Computed values

LaRu3Si2 (P6/mmm)
functional: PBEsol
unit-cell parameter a: 5.626 Å
c-axis length: 3.573 Å
calculated density: 8.449 g/cm^3
nearest-neighbor distance averaged over all atoms: 2.553 Å
d$_{min}$(La–first shell): 3.248 Å
maximum first-shell bond length around lanthanum: 3.573 Å
measured: a = 5.676, c = 3.558 Å (powder XRD at room temperature)

Sc$_2$Ga$_2$Al$_3$N$_7$ (Cm, No. 8), (001) biaxial strain, ε = -2.4%
functional: PBEsol
unit-cell parameter a: 9.158 Å
b-axis length: 4.198 Å
c-axis length: 6.807 Å
calculated density: 5.243 g/cm^3
nearest-neighbor distance averaged over all atoms: 2.003 Å
d$_{min}$(Sc–first shell): 2.099 Å

Al8P3As5 (Pm), -3.6% uniaxial strain along [001]
functional: PBEsol
unit-cell parameter a: 6.927 Å
b-axis length: 3.980 Å
c-axis length: 12.66 Å
calculated density: 3.293 g/cm^3
nearest-neighbor distance averaged over all atoms: 2.382 Å
d$_{min}$(Al–first shell): 2.334 Å

Ta$_6$CN$_2$ (C2/m, No. 12)
functional: r2SCAN
unit-cell parameter a: 11.15 Å
b-axis length: 3.100 Å
c-axis length: 7.252 Å
calculated density: 15.34 g/cm^3
nearest-neighbor distance averaged over all atoms: 2.179 Å
conventional-cell β: 103.6 deg

Zr$_2$NbN$_3$ (P$\bar{3}$m1, No. 164), (0001) biaxial strain, ε = +2%
functional: PBEsol
unit-cell parameter a: 3.247 Å
c-axis length: 7.612 Å
calculated density: 7.584 g/cm^3
nearest-neighbor distance averaged over all atoms: 2.254 Å
d$_{min}$(Nb–first shell): 2.236 Å
maximum first-shell bond length around niobium: 2.236 Å

Zr3CN2 (P-3m1), +2% biaxial strain in the (0001) plane
functional: PBEsol
unit-cell parameter a: 3.319 Å
c-axis length: 7.840 Å
calculated density: 6.963 g/cm^3
nearest-neighbor distance averaged over all atoms: 2.304 Å
d$_{min}$(Zr–first shell): 2.293 Å
maximum first-shell bond length around zirconium: 2.352 Å

MgNi$_3$Ir$_4$O$_{12}$ (Im$\bar{3}$, No. 204)
functional: PBE+U
unit-cell parameter a: 7.554 Å

FeCoO2 (P2/m), -1.5% biaxial strain in the (100) plane
functional: PBEsol
unit-cell parameter a: 3.168 Å
b-axis length: 2.747 Å
c-axis length: 4.118 Å
calculated density: 6.874 g/cm^3
nearest-neighbor distance averaged over all atoms: 2.059 Å
d$_{min}$(Co–first shell): 2.059 Å

GaFeO$_3$ (R$\bar{3}$, No. 148)
functional: PBEsol
unit-cell parameter a: 5.030 Å
c-axis length: 13.54 Å
calculated density: 5.828 g/cm^3
nearest-neighbor distance averaged over all atoms: 1.933 Å
d$_{min}$(Ga–first shell): 1.937 Å
maximum first-shell bond length around gallium: 2.066 Å
measured: GaFeO3 (orthorhombic, Pna21): density = 5.53 g/cm³ (single crystal, X-ray density, Ga(2-x)Fe(x)O3 with x near 1, X-ray diffraction)

ordered GaTe$_{0.25}$Se$_{0.75}$ (P3m1, No. 156), (0001) biaxial strain, ε = +1.6%
functional: PBE+D3(BJ)
unit-cell parameter a: 3.919 Å
c-axis length: 15.82 Å
calculated density: 5.080 g/cm^3
nearest-neighbor distance averaged over all atoms: 2.497 Å
d$_{min}$(Ga–first shell): 2.440 Å
maximum first-shell bond length around gallium: 2.633 Å

Ga3AlSb4 (R3m)
functional: LDA
unit-cell parameter a: 4.301 Å
c-axis length: 42.04 Å
calculated density: 5.351 g/cm^3
nearest-neighbor distance averaged over all atoms: 2.626 Å
d$_{min}$(Al–first shell): 2.638 Å
maximum first-shell bond length around aluminum: 2.654 Å

InBiSb4Se6Te3, sheet
functional: PBEsol
unit-cell parameter a: 4.088 Å
b-axis length: 21.28 Å
nearest-neighbor distance averaged over all atoms: 2.827 Å
thickness d from the bottommost to the topmost atom: 7.168 Å
d$_{min}$(In–first shell): 2.704 Å
maximum first-shell bond length around indium: 2.714 Å

InB2N2P (P3m1)
functional: r²SCAN+D3(BJ)
unit-cell parameter a: 2.658 Å
c-axis length: 9.937 Å
calculated density: 5.338 g/cm^3
nearest-neighbor distance averaged over all atoms: 1.787 Å

TaNbO5 (Cmcm)
functional: PBEsol
unit-cell parameter a: 7.384 Å
b-axis length: 9.571 Å
c-axis length: 7.399 Å
calculated density: 4.495 g/cm^3
nearest-neighbor distance averaged over all atoms: 1.900 Å

TaNb$_2$Co$_3$ (P4/mmm, No. 123), spin polarization neglected
functional: PBEsol
unit-cell parameter a: 2.765 Å
c-axis length: 10.69 Å
calculated density: 11.04 g/cm^3
nearest-neighbor distance averaged over all atoms: 2.635 Å

Pb2SiN2Cl2 (C2/m), at 6 GPa
functional: rVV10
unit-cell parameter a: 11.23 Å
b-axis length: 3.663 Å
c-axis length: 6.417 Å
calculated density: 6.840 g/cm^3
nearest-neighbor distance averaged over all atoms: 2.140 Å
d$_{min}$(N–first shell): 1.668 Å

Ti$_6$Ni$_7$Ga$_{16}$ (Fm$\bar{3}$m, No. 225), at a pressure of 4.5 GPa
functional: PBEsol
unit-cell parameter a: 11.59 Å
calculated density: 7.729 g/cm^3
nearest-neighbor distance averaged over all atoms: 2.445 Å
d$_{min}$(Ni–first shell): 2.386 Å
maximum first-shell bond length around nickel: 2.528 Å
dilatation ΔV/V: -2.976 %

InGa$_5$N$_6$ (Cm, No. 8), (001) biaxial strain, ε = -1%
functional: PBE
unit-cell parameter a: 12.00 Å
b-axis length: 3.240 Å
c-axis length: 7.851 Å
calculated density: 6.167 g/cm^3
nearest-neighbor distance averaged over all atoms: 1.972 Å
d$_{min}$(N–first shell): 1.933 Å

ZrVC2 (P4/mmm), +3% biaxial strain in the (001) plane
functional: PBEsol
unit-cell parameter a: 3.238 Å
c-axis length: 4.327 Å
calculated density: 6.083 g/cm^3
nearest-neighbor distance averaged over all atoms: 2.163 Å
d$_{min}$(V–first shell): 2.163 Å
maximum first-shell bond length around vanadium: 2.290 Å

VTaSe4 (P-6m2), -1.6% biaxial strain in the (0001) plane
functional: PBE+D3(BJ)
unit-cell parameter a: 3.321 Å
c-axis length: 12.18 Å
calculated density: 7.820 g/cm^3
nearest-neighbor distance averaged over all atoms: 2.528 Å
d$_{min}$(Se–first shell): 2.483 Å
maximum first-shell bond length around selenium: 2.574 Å

tungsten disulphide (WS$_2$) (P6$_3$/mmc, No. 194), (0001) biaxial strain, ε = +4.5%
functional: PBE+D3(BJ)
unit-cell parameter a: 3.296 Å
c-axis length: 11.96 Å
calculated density: 7.318 g/cm^3
nearest-neighbor distance averaged over all atoms: 2.440 Å
d$_{min}$(W–first shell): 2.440 Å
maximum first-shell bond length around tungsten: 2.440 Å
measured: unstrained WS2 (2H, P63/mmc): a = 3.154 Å; unstrained WS2 (P63/mmc): density = 7.51 g/cm³

TaRuRhCo (Pmmm, No. 47), at a pressure of 7.5 GPa
functional: PBE
unit-cell parameter a: 3.744 Å
b-axis length: 3.783 Å
c-axis length: 3.823 Å
calculated density: 13.61 g/cm^3
nearest-neighbor distance averaged over all atoms: 2.661 Å
d$_{min}$(Ta–first shell): 2.661 Å

antiperovskite Ti$_3$AlC
functional: PBEsol
unit-cell parameter a: 4.143 Å
calculated density: 4.265 g/cm^3
nearest-neighbor distance averaged over all atoms: 2.243 Å
measured: a = 4.16 Å (perovskite)

SnSSe, sheet
functional: PBEsol
unit-cell parameter a: 3.726 Å
b-axis length: 6.437 Å
nearest-neighbor distance averaged over all atoms: 2.618 Å
thickness d from the bottommost to the topmost atom: 3.238 Å
d$_{min}$(Sn–first shell): 2.579 Å
maximum first-shell bond length around tin: 2.692 Å

Li$_2$PbSn (P4/mmm, No. 123), [110] axis strained uniaxially by -3%
functional: PBE
unit-cell parameter a: 4.904 Å
c-axis length: 3.553 Å
calculated density: 6.606 g/cm^3
nearest-neighbor distance averaged over all atoms: 3.028 Å
d$_{min}$(Pb–first shell): 3.028 Å
maximum first-shell bond length around lead: 3.028 Å

cobalt sulphate (CoSO$_4$) (Cmcm, No. 63), FM
functional: r2SCAN
unit-cell parameter a: 5.184 Å
b-axis length: 7.859 Å
c-axis length: 6.499 Å
calculated density: 3.888 g/cm^3
nearest-neighbor distance averaged over all atoms: 1.561 Å
measured: CoSO4 (Cmcm): a = 5.198 Å (298 K, powder X-ray diffraction, on the paper's own axes); CoSO4 (α, Cmcm): density = 3.86 g/cm³ (298 K, crystallographic)

Li$_4$Mg (C2/m, No. 12), (001) biaxial strain, ε = +3%
functional: PBEsol
unit-cell parameter a: 14.38 Å
b-axis length: 5.079 Å
c-axis length: 2.955 Å
calculated density: 0.820 g/cm^3
nearest-neighbor distance averaged over all atoms: 2.911 Å
d$_{min}$(Li–first shell): 2.845 Å

SrPd2As2 (I4/mmm), +1% biaxial strain in the (001) plane
functional: r2SCAN
unit-cell parameter a: 4.439 Å
c-axis length: 10.21 Å
calculated density: 7.429 g/cm^3
nearest-neighbor distance averaged over all atoms: 2.723 Å
d$_{min}$(As–first shell): 2.555 Å
maximum first-shell bond length around arsenic: 2.560 Å
measured: unstrained SrPd2As2 (ThCr2Si2-type, collapsed tetragonal, I4/mmm): a = 4.376, c = 10.167 Å (powder XRD)

sinoite (disilicon dinitride oxide)
functional: PBEsol
unit-cell parameter a: 8.956 Å
b-axis length: 5.530 Å
c-axis length: 4.878 Å
calculated density: 2.755 g/cm^3
nearest-neighbor distance averaged over all atoms: 1.678 Å
measured: a = 8.872, b = 5.492, c = 4.849 Å (diffraction, on the paper's own axes), density = 2.81 g/cm³ (orthorhombic, theoretical density)

LaTiSO6 (P312)
functional: PBE
unit-cell parameter a: 5.028 Å
c-axis length: 5.126 Å
calculated density: 4.658 g/cm^3
nearest-neighbor distance averaged over all atoms: 1.875 Å

Ba3V3Tl2 (P63/mmc)
functional: PBE
unit-cell parameter a: 5.997 Å
c-axis length: 16.43 Å

Hf$_5$C$_2$N$_3$ (R$\bar{3}$m, No. 166)
functional: PBE
unit-cell parameter a: 3.243 Å
c-axis length: 39.63 Å
calculated density: 13.22 g/cm^3
nearest-neighbor distance averaged over all atoms: 2.276 Å
d$_{min}$(Hf–first shell): 2.262 Å
maximum first-shell bond length around hafnium: 2.327 Å